DFT results

crystal & symmetry & case & functional & remark & result & observed \\
\hline
CrTi2MoN4 & P3m1 & - & DFT (r2SCAN) & doubtful: the average over energy may be far from the value at the Fermi level itself, and can even change the other way & mean density of states in a window of roughly ±0.2 eV centred on E$_F$ 0.634 states/eV per atom & - \\
NbIr & Pmma & Zn substituting for Ir (site 1 of 2), 1 in 12 & r2SCAN+D3(BJ)-ATM+SOC & doubtful: the average over energy may be far from the value at the Fermi level itself, and can even change the other way & mean density of states in a window of roughly ±0.4 eV centred on E$_F$ 0.808 states/eV per atom & - \\
TaTcIrAl & No. 216 & - & rev-vdW-DF2 & doubtful: it includes the strain energy of another functional's geometry & formation energy per atom -0.71 eV per atom & - \\
SrInAlTe$_4$ & No. 125 & (100)-oriented surface, 8.2 Å slab & DFT (PBEsol) & - & surface energy σ 0.23 J/m² & - \\
Ba$_2$SrNBi & No. 10 & Sn dopant on a Bi site (Sn$_\text{Bi}$), 1/6 substitution & TM & doubtful: it includes the strain energy of another functional's geometry & energy of substitution 1.00 eV & - \\
ZnSiAsP & No. 24 & - & DFT (r2SCAN) & - & volume per atom 20.1 Å³/atom & - \\
zinc-blende SiGe & - & H dopant on a Ge site (H$_\text{Ge}$), 1/27 substitution & DFT-LDA & doubtful: a missing or small moment may come from starting with too little spin, or none & computed energy gap between occupied and unoccupied states 0.000 eV & - \\
CaCuAl & No. 62 & - & DFT (r2SCAN) & - & formation energy per atom -0.29 eV per atom & - \\
RhPd2In6 & P-3m1 & - & DFT (PBEsol) & - & volume per atom 21.2 Å³/atom & - \\
Y$_2$Se$_3$ (diyttrium triselenide) & No. 167 & (10$\bar{1}$1)-oriented surface, 11.7 Å slab & WC & - & electron affinity χ 3.70 eV & - \\
Sr$_4$GeSeI$_2$ & No. 10 & neutral Se vacancy defect (Vac$_\text{Se}$), 32-atom supercell, elemental reference states & DFT (PBEsol) & - & energy of formation 4.39 eV & - \\
TiNbNi$_2$Zn$_2$ & - & thin film exposing the (10$\bar{1}$0) face, ~15 Å thick & hybrid DFT (HSE06) & - & mean density of states in a window of roughly ±0.2 eV centred on E$_F$ 0.472 states/eV per atom & - \\
Mn$_2$CoNi & No. 12 & - & BLYP & - & mean density of states in a window of roughly ±0.4 eV centred on E$_F$ 1.386 states/eV per atom & - \\
Ti$_2$MoCo & No. 123 & - & LAK & - & mean density of states in a window of roughly ±0.4 eV centred on E$_F$ 0.790 states/eV per atom; spin polarization ratio near the Fermi energy -2.13 %; highest spin magnetic moment among all atomic sites 1.423 Bohr magnetons & - \\
D0a NbNi$_3$ & - & - & DFT (PBEsol) & - & formation energy per atom -0.33 eV per atom & formation enthalpy -127.2 kJ/mol (powder, calorimetry) \\
TaMoS2Te2 & Pm & sheet, 1 layer & rVV10 & - & mean density of states in a window of roughly ±0.2 eV centred on E$_F$ 0.731 states/eV per atom & - \\